How well do first-principles methods describe Yb2(SeO4)3 (P21/c)?

Volume. Measurements give 16.63 Å³/atom (diffraction). Calculations give 16.8 Å³/atom with r2SCAN meta-GGA.